As measured, BaAl2Si2 (Pnma) has a volume of 23.16 Å³/atom (298 K, diffraction). Within r2SCAN meta-GGA, BaAl2Si2 [I4/mmm] is found to have a V/N of 23.0 Å³/atom.
Within HSE06 hybrid DFT, Na2Ca3AuSb3 [Amm2] is found to have a V/N of 28.3 Å³/atom.
NH4Na2I3 [I-42m] was studied in r2SCAN+rVV10, where its V/N equals 22.9 Å³/atom.
VPtAl [F-43m] was studied in DFT (PBE), where its V/N equals 17.0 Å³/atom.
Within r2SCAN+rVV10, PbHg2I6 [P1] is found to have a V/N of 40.9 Å³/atom.
Within r2SCAN meta-GGA, TlSnSbS3 [Cc] is found to have a V/N of 27.9 Å³/atom.
Sc2WO6 [P2_12_12_1] was studied in r2SCAN meta-GGA, where its V/N equals 11.7 Å³/atom.
Within r2SCAN+rVV10, NaWO2N [I4cm] is found to have a V/N of 11.8 Å³/atom.